With mTASK, we obtain for MgAt$_2$ (#122) (remark: doubtful) a hole mass (harmonic mean over directions) of 1.150 m_e.
With HSE06+D3, we obtain for BiOF (#166) (remark: doubtful) a hole mass (harmonic mean over directions) of 1.604 m_e.
Calculations on alpha-SnSe (#62) (ε_[001] = +1.5%, uniaxial) with r²SCAN+rVV10 yield a hole mass (harmonic mean over directions) of 0.335 m_e, an energy relative to the unstrained cell of 0.307 meV/atom and a uniaxial stress, positive in tension of 0.258 GPa. Experiment gives unstrained SnSe (orthorhombic Pnma (layered, black-phosphorus-like)) a hole mass of 0.2 m_e (Shubnikov-de Haas oscillations).
With SG4, we obtain for Pb$_3$ZnSSe$_3$ (#8) a hole mass (harmonic mean over directions) of 0.296 m_e.
Calculations on anatase (TiO$_2$) (+0.75% shear, axes [001] and [110]) with DFT (PBEsol) (remark: doubtful) yield a hole mass (harmonic mean over directions) of 1.409 m_e. When unstrained TiO2 (anatase, I41/amd) is measured, the hole mass is 0.8 m_e (298 K).
With DFT (PBEsol), we obtain for ordered Ba0.5Ca0.5HfO3 (Fm-3m, cubic) (on the lattice of BaSrHf2O6) (remark: doubtful) a hole mass (harmonic mean over directions) of 1.235 m_e.
Calculations on Pb6SSe2Te3 (C2/m) with LAK (remark: doubtful) yield a hole mass (harmonic mean over directions) of 0.182 m_e.
With DFT (PBEsol), we obtain for Y$_4$Hf$_3$Zr$_3$O$_{18}$ (#8) a hole mass (harmonic mean over directions) of 1.277 m_e.
With DFT (PBEsol), we obtain for YSeF (C2/m) a hole mass (harmonic mean over directions) of 0.806 m_e.
Calculations on beta-CsPbBr$_3$ with DFT (r2SCAN) yield a hole mass (harmonic mean over directions) of 0.244 m_e. Experiment gives CsPbBr3 (Pnma) a hole mass of 0.24 m_e (single crystal, angle-resolved photoelectron spectroscopy).
Calculations on HgZnSi$_2$O$_6$ (#156) with DFT (r2SCAN) (remark: doubtful: the gap is so narrow that the bands may be inverted) yield a hole mass (harmonic mean over directions) of 0.517 m_e.
Calculations on hexagonal WO$_3$ (#191) with AM05 (remark: doubtful) yield a hole mass (harmonic mean over directions) of 1.804 m_e.
With DFT (LDA), we obtain for C$_{16}$H$_4$I$_4$N$_4$ (#2) (remark: doubtful) a hole mass (harmonic mean over directions) of 1.340 m_e.
Calculations on Ga2AlN2P (Imm2) with mBJ yield a hole mass (harmonic mean over directions) of 0.523 m_e and a median energy of the optical transitions of 6.953 eV.
Calculations on C$_{16}$H$_{10}$ZnN$_4$O$_2$ (#2) with rVV10 (remark: doubtful) yield a hole mass (harmonic mean over directions) of 2.681 m_e.
With DFT (r2SCAN), we obtain for AgZnGaS$_3$ (#8) (ε$_{biax}$ = -1% in the (001) plane) a hole mass (harmonic mean over directions) of 1.083 m_e, an energy relative to the unstrained cell of 1.368 meV/atom and a mean in-plane stress, positive in tension of -0.993 GPa.